Calculated properties

Calculations on Al2GaAs3 in P3m1, No. 156 ((11-20) biaxial strain, ε = -1%) with HSE06@PBE yield a computed energy band gap of 1.86 eV.
Calculations on WTi in Cmme, No. 67 with PBE yield a computed energy band gap of 0.00 eV.
Calculations on PbMoCSn in P3m1, No. 156 with SCAN yield a computed energy band gap of 0.00 eV.
Calculations on TaW2N3 in P-6m2 with LDA yield a computed energy band gap of 0.00 eV.
With HSE06@PBE, we obtain for Zr3SnSSe7 in P3m1, No. 156 a computed energy band gap of 0.99 eV.
With PBE0@PBE, we obtain for ordered Hf0.75Zr0.25O2 in P-42m, No. 111 ((001) biaxial strain, ε = -0.5%) a computed energy band gap of 7.14 eV.
With r2SCAN, we obtain for rock-salt LaP in Fm-3m, No. 225 ((001) biaxial strain, ε = +3%) a computed energy band gap of 0.00 eV.
With LDA, we obtain for ZrGeCl6 in P-31m, No. 162 a computed energy band gap of 2.35 eV.
With vdW-DF-C09, we obtain for LiFeN in P63mc (remark: doubtful: the gap is so narrow that the bands may be crossed or inverted) a computed energy band gap of 0.13 eV.
With r2SCAN, we obtain for ordered ZnSe0.4Te0.6 in I-4m2, No. 119 (-3% [001] uniaxial strain) a computed energy band gap of 1.46 eV.
Calculations on Ge3Si7 in Cm (+3% shear strain between [001] and [010]) with PBE0@PBE yield a computed energy band gap of 1.40 eV. In experiments on Si0.70Ge0.30 (alloy, amorphous), the optical gap is 1.5 eV (film, hydrogenated (a-Si1-xGex:H)).
With mBJ, we obtain for SnGa2O4 in Ama2 a computed energy band gap of 4.07 eV.
Calculations on Y2O3 in P6/mmm, No. 191 with revPBE yield a computed energy band gap of 1.97 eV. As measured, Y2O3 (bixbyite, Ia-3) has a band gap of 5.5 eV.
Calculations on NbTa2N3 in P3, No. 143 with MS2 yield a computed energy band gap of 0.00 eV.
Calculations on CuKH2Te2 in Pm, No. 6 with r2SCANh yield a computed energy band gap of 1.83 eV.
With r2SCAN, we obtain for Ir5Ce in P6/mmm, No. 191 (at 10 GPa) a computed energy band gap of 0.00 eV. In the lab, Ir5Ce (P6/mmm) at ambient pressure shows a band gap of 0 eV (a metal, no gap).